{"formula": "ordered CdSe₀.₈Te₀.₂", "sg": "R3m", "case": "+1% biaxial strain parallel to (112̄0), zero out-of-plane strain", "xc": "HSE", "calculated smallest direct gap [eV]": 0.818, "energy relative to the unstrained cell [meV/atom]": 1.624, "mean in-plane stress, positive in tension [GPa]": 1.075, "observed": "CdSe0.8Te0.2 (alloy, P63mc): band gap 1.56 eV (film, optical absorption)"}